Compound; Symmetry; Case; Method; Remark; Result; experimental value
PbZnS₂; I4̄2d, no. 122; -; r2SCAN+rVV10; doubtful; conduction-band effective mass 0.45 m_0; -
MgV₂O₅; Cmcm, no. 63; under uniaxial strain of +2.4% in the [001] direction, other dimensions fixed; GGA-PBEsol; doubtful; harmonic mean of the directional hole effective masses 5.385 m_0; -
Ge₆Se₅Te; C2/m, no. 12; (010) plane strained biaxially by -3%, remaining dimensions unchanged; GGA-PBEsol; -; "strain-induced change in total energy 21.00 meV atom⁻¹; average in-plane normal stress (+ tensile, − compressive) -5.439 GPa"; -
C₆H₁₅Cl₃CuN₂O; Pna2₁, no. 33; pressurized to 1 GPa; HSE06+D3(BJ); -; net spin moment 0.04 μB/atom; -
Pb₂GaO₃Br; P4/nmm, no. 129; pressurized to 9 GPa; r²SCAN; -; "a 3.853 Å; cell length c 14.55 Å; ρ_calc 9.408 g/cc; mean NN distance 2.228 Å; first-shell ⟨d⟩ at the Pb site 2.656 Å"; -
LaScCu₂O₄; P3̄m1, no. 164; -; GAM; -; "c33 247.8 GPa; c44 15.75 GPa; Poisson's ratio νH in the Hill approximation 0.369; aggregate compressional wave velocity VP 5.425 km/s; aggregate shear-wave velocity VS 2.474 km/s; Debye temperature from elastic wave velocities 327.7 K"; -
Nb₂MoO₈; Cmm2, no. 35; (001) plane strained biaxially by +3%, remaining dimensions unchanged; GGA-PBEsol; -; "harmonic mean of the directional hole effective masses 2.524 m_0; average in-plane normal stress (+ tensile, − compressive) 13.59 GPa"; -
FePt₆Hg; P4/mmm, no. 123; -; SevenNet-l3i5 (machine-learned potential); -; "c44 81.84 GPa; Poisson's ratio νH in the Hill approximation 0.371; aggregate compressional wave velocity VP 4.144 km/s; aggregate shear-wave velocity VS 1.877 km/s; Debye temperature from elastic wave velocities 251.4 K"; -
MgBe₃Ge₄P₈; C2, no. 5; (001)-plane biaxial strain: -1.5%; r²SCAN; -; V/N 18.2 Å3/atom; -
Lu₂O₃; R3̄c, no. 167; -; GGA-PBEsol; -; "softest optical mode frequency at q = 0 (negative if unstable) 110.8 cm^-1; average ε∞ 4.348; zero-frequency electronic refractive index (directional average) 2.085; signed birefringence (nε − nω) -0.065"; Lu2O3 (Ia-3): electronic permittivity = 4, refractive index = 1.9349 (single crystal, at 589.3 nm, small-prism refractometry)
Ga₅P₂AsSb₂; Imm2, no. 44; -; GGA-PBEsol; without LO-TO splitting; ω_max(Γ) 340 cm^-1; -
C₂H₆O₆; P2₁/c, no. 14; pressurized to 1.5 GPa; r2SCAN+D3(BJ); -; softest optical mode frequency at q = 0 (negative if unstable) 72.78 cm^-1; -
Co₅CuAl₆; Cmmm, no. 65; -; HSE; -; "electronic density of states near the Fermi level (within about 0.4 eV) 0.262 states/eV per atom; spin polarization near EF -9.61 %; maximum spin magnetic moment on a single atom 1.273 Bohr magnetons"; -
FeGaO4; I41md; -0.8% biaxial strain in the (001) plane; r²SCAN; -; out-of-plane strain ε⊥ for the (001) orientation 0.529 %; -
Co₂CuIn₂; I4/mmm, no. 139; -1.2% [100] uniaxial strain; GGA-PBEsol; -; V/N 14.6 Å3/atom; -
Cu2Al5; R-3m; -0.8% biaxial strain in the (0001) plane; GGA-PBEsol; -; "electronic density of states near the Fermi level (within about 0.2 eV) 0.330 states/eV per atom; strain-induced change in total energy 1.133 meV atom⁻¹; average in-plane normal stress (+ tensile, − compressive) -1.487 GPa"; -